At the r2SCAN+rVV10 level, 3R-cuprous aluminate shows a V/N of 9.8 Å^3/atom. Experimentally, it has a volume of 10.04 Å³/atom (diffraction).

According to DFT-r2SCAN, pyrite iridium oxide has an enthalpy of formation of -0.87 eV per atom. Experiment gives IrO2 (P42/mnm) a formation enthalpy of -243 kJ/mol (298 K, Barin thermochemical tables).

At the DFT-r2SCAN level, Lu2Mo3O12 (lutetium molybdate) in #15 shows a volumetric mass density of 6.29 g/cc, an energy above the convex hull of competing phases of 8 meV atom⁻¹ and an atomization energy per atom of 6.20 eV per atom.

According to DFT-HSE06, Cs3ScSe3 in #12 has a calculated minimum direct energy gap of 3.22 eV and a calculated E_g^SOC of 3.15 eV.